DFT results

MACE-MPA-0 (machine-learned potential) predicts that Re6ScGe6 (space group P6/mmm) has an energy of formation of 0.08 eV per atom.
GFN1-xTB (tight binding) gives HfTi3O8 (space group Cmmm) (-1.5% biaxial strain in the (100) plane) a hole mass (harmonic mean over directions) of 0.808 m_e, an energy relative to the unstrained cell of 4.629 meV/atom and a mean in-plane stress, positive in tension of -5.306 GPa.
DFT-PBEsol gives Li4H4SeSO10 (space group P1) (uniaxial strain ε = +1% along [100]) an energy relative to the unstrained cell of 0.041 meV/atom and a uniaxial stress, positive in tension of 0.438 GPa.
DFT (r2SCAN) predicts that GePbCSn (space group Pmm2) has an energy of formation of 0.78 eV per atom.
DFT-PBEsol predicts that CuNi (space group P-6m2) (remark: doubtful) has a density of states within about 0.2 eV of the Fermi level of 0.829 states/eV per atom.
DFT-PBEsol predicts that VAl (space group P-6m2) (+4.5% biaxial strain in the (0001) plane) has a lattice constant a of 2.855 Å, a lattice constant c of 4.290 Å, a density of 4.274 g/cm³, a mean distance to the nearest neighbour of 2.705 Å, a shortest distance from Al to its first shell of neighbours of 2.705 Å and a longest distance from Al to its first shell of neighbours of 2.855 Å.
DFT-PBEsol gives AlGaIn2S6 (space group P-6m2) (at a pressure of 2 GPa) a theoretical band gap of 0.48 eV.
hybrid DFT (HSE06) gives a nanosheet of ZrSeTe a theoretical smallest direct gap of 1.385 eV.
hybrid DFT (HSE06) gives HfGeSi2O8 (space group I-4m2) a theoretical band gap of 2.86 eV.
HSE03 gives CrAsO4 (space group I-4) (on the lattice of AlAsO4) a net moment of 0.50 μB per atom.
DFT-PBEsol predicts that VZrN2 (space group R-3m) (remark: without LO-TO splitting) has a top optical phonon of 575 cm⁻¹.
DFT-PBE gives LiYOS (space group P3m1) an energy of formation of -2.31 eV per atom.
Experiment gives GeO2 (P42/mnm) a highest zone-centre phonon of 873 cm⁻¹ (rutile-type, 300 K, micro-Raman spectroscopy). DFT-PBE predicts that rutile GeO2 (space group P42/mnm) (remark: without LO-TO splitting) has a top optical phonon of 786 cm⁻¹.
DFT (LDA) predicts that Sn3Ge4C (space group P3m1) has a volume of 22.7 Å³ per atom.
PET-OMat-S (machine-learned potential) predicts that AlB3N2P2 (space group R3m) (at 6 GPa) has a volume of 9.8 Å³ per atom.
Experiment gives unstrained Li2AuSb (F-43m) a volume of 16.71 Å³/atom (diffraction). MACE-MPA-0 (machine-learned potential) predicts that Li2AuSb (space group F-43m) (+0.8% uniaxial strain along [111]) has a volume of 18.0 Å³ per atom.
SCAN predicts that BaAl4 (space group I4/mmm) (at 4 GPa) has a density of states within about 0.2 eV of the Fermi level of 0.231 states/eV per atom.
Measurements on Al0.5In0.5N (alloy, wurtzite, P63mc) find an optical gap of 2.56 eV (film, sputtered on sapphire, degenerate n-type 10^20-10^21 cm-3, Burstein-Moss shifted). GW (G₀W₀@PBEsol) predicts that AlInN2 (space group R3m) (at a pressure of 6 GPa) has a theoretical band gap of 1.94 eV.
GFN1-xTB (tight binding) predicts that AlB5N3P3 (space group Cm) (under biaxial strain of -1.6% in the (001) plane) (remark: doubtful) has a hole mass (harmonic mean over directions) of 0.502 m_e.
rigid-ion Morse (force field) predicts that Zr2SrBaO6 (space group Amm2) (uniaxial strain ε = +2.4% along [001]) (remark: doubtful) has a volume of 14.7 Å³ per atom.
DFT-PBEsol predicts that W2N (space group P42/mnm) (at the lattice parameters of Ti2N) has a mean distance to the nearest neighbour of 1.979 Å and a mean distance from the W site to its 3 nearest neighbours of 2.069 Å.
DFT-PBEsol predicts that CdHgS2 (space group P-4m2) (+6.75% shear strain between [110] and [001]) (remark: without LO-TO splitting) has a top optical phonon of 278 cm⁻¹.
DFT-PBE gives WTi (space group Cmmm) (uniaxial strain ε = +1.5% along [010]) a volume of 16.2 Å³ per atom.
r2SCAN+rVV10 predicts that SnTiPb2O6 (space group Fm-3m) has a mean electron mass of 0.31 electron masses.